Computed values

- tetragonal LaOF: SevenNet-0 (machine-learned potential) formation enthalpy -3.81 eV per atom; vs experiment: LaOF (R-3m): formation enthalpy -1211 kJ/mol, or -4.184 eV/atom (powder, 298 K, oxide melt drop solution calorimetry)